Computed values

BaAl2Si2O8 [P-3m1] was studied in r2SCAN, where its V/N equals 14.8 Å^3/atom. In the lab, BaAl2Si2O8 (P21/c) shows a volume of 14.31 Å³/atom (diffraction).
Within r2SCAN, NiCuSn [P4_2/mmc] is found to have a V/N of 16.1 Å^3/atom.
Within r2SCAN, V5W4Cr [P4/mmm] is found to have a V/N of 14.1 Å^3/atom.
CuNiF5 [P-1] was studied in r2SCAN+U, where its V/N equals 11.7 Å^3/atom.
YMgZr [Pmmn] was studied in r2SCAN, where its V/N equals 26.4 Å^3/atom.
BiMgO(PO4) [P2_1/c] was studied in r2SCAN, where its V/N equals 12.7 Å^3/atom.
Within r2SCAN, HfTiSn [P-62m] is found to have a V/N of 20.4 Å^3/atom.
Ba3SrCu [P21/m] was studied in r2SCAN, where its V/N equals 50.3 Å^3/atom.
BaPuPt2As2 [P-3m1] was studied in r2SCAN, where its V/N equals 23.4 Å^3/atom.
RuPd4Pt5 [P4/mmm] was studied in r2SCAN, where its V/N equals 14.9 Å^3/atom.
Within r2SCAN+rVV10, NpCl4F [I4/m] is found to have a V/N of 27.1 Å^3/atom.
LaPd2Bi [P6_3/mmc] was studied in r2SCAN, where its V/N equals 23.0 Å^3/atom.